Computed values

CrNiF4 (space group Cmmm)
functional: LAK
remark: not the ground state; doubtful: it includes the strain energy of another functional's geometry
enthalpy of formation: -2.56 eV/atom

hexagonal WSi2
functional: GGA-PBE
bulk modulus: 221 GPa
measured: WSi2 (I4/mmm): bulk modulus 222 GPa

MnPdGe (space group P-62m)
functional: GGA-PBEsol
net magnetic moment μ: 1.12 μB per atom
measured: net moment 1.17 μB/atom (at 6 K)

2H-CuGaO2
functional: GGA-PBE
calculated E_g (direct): 1.746 eV
measured: CuGaO2 (Pna21): optical gap 1.47 eV (at an unstated temperature, by diffuse reflectance, on a powder)